Calculated properties

DFT (PBEsol) predicts that In3Al3P4As2 (P3m1) (+3% biaxial strain in the (0001) plane, other dimensions held) has a hole effective mass (harmonic mean over directions) of 0.194 m0, a ΔE vs. the undeformed cell of 20.88 meV/atom and a direction-averaged in-plane stress σ_ip (positive for tension) of 4.572 GPa. HSE06 hybrid DFT gives iron(III) sulfide (Fe2S3) (C2/m, No. 12) (remark: doubtful: the cell isn't fully relaxed) a net spin moment of 1.2 μ_B/atom. r2SCAN meta-GGA predicts that NaCu2LaP2 (P-3m1, No. 164) has a formation energy of -0.8 eV per atom. DFT (PBEsol) predicts that Li2TlAsS4 (I-42m, No. 121) (+1% (100) biaxial strain) has an optical transition energy (median) of 4.925 eV, a ΔE vs. the undeformed cell of 0.477 meV/atom and a direction-averaged in-plane stress σ_ip (positive for tension) of 0.427 GPa. DFT-LDA predicts that C2H7NS (Cc, No. 9) has a computed min. direct gap of 3.434 eV. HSE06 hybrid DFT predicts that Sr2TeSeV4O16 (C2/m, No. 12) (under 4.5 GPa) has a computed min. direct gap of 2.224 eV. DFT (PBEsol) predicts that MnFePtNi5 (Amm2, No. 38) has a volume per atom of 11 A^3/atom. r2SCAN meta-GGA predicts that SrSc2S3O (Cmc21, No. 36) (+0.75% (001) biaxial strain) has a volume per atom of 20 A^3/atom. DFT (PBEsol) gives Pd3S (Cmcm, No. 63) (-1% (010) biaxial strain) a DOS within ~0.2 eV of E_F of 0.370 states/eV per atom, a ΔE vs. the undeformed cell of 1.668 meV/atom and a direction-averaged in-plane stress σ_ip (positive for tension) of -1.821 GPa. r2SCAN+rVV10 predicts that Ti4InC2O (P-6m2) has a formation energy of -1.4 eV per atom. DFT (PBEsol) predicts that Mn2HfMoO8 (Cmmm) has a frequency of the lowest Γ-point optical mode (negative values denote imaginary frequencies) of 108.6 cm⁻¹. DFT (PBEsol) gives TiPtRu2 (P21/m, No. 11) (remark: without LO-TO splitting) a top zone-centre optical mode of 249 cm⁻¹. HSE06+D3(BJ) predicts that AuBiO2 (P21/m, No. 11) has a computed min. direct gap of 2.434 eV and a hole effective mass (harmonic mean over directions) of 0.907 m0. DFT-LDA predicts that alpha-tungsten has a volume per atom of 15 A^3/atom. Measurements on it find a volume of 15.85 Å³/atom (298 K, diffraction). vdW-DF-C09 gives ZnTi2Te4 (C2/m, No. 12) a formation energy of -0.6 eV per atom. TASK gives CoPd5 (R32) (-1% biaxial strain in the (0001) plane) a DOS within ~0.2 eV of E_F of 0.994 states/eV per atom, a spin polarization P close to the Fermi level of -72.89 % and a largest atomic spin magnetic moment of 2.386 μ_B.